Benchmark for TlBaVO4 (Pnma)

Volume
- measured: 17.25 Å³/atom (diffraction)
- calculated, PBE+U: 18.19 Å³/atom
- calculated, r2SCAN: 17.45 Å³/atom
- calculated, r²SCAN+rVV10: 17.05 Å³/atom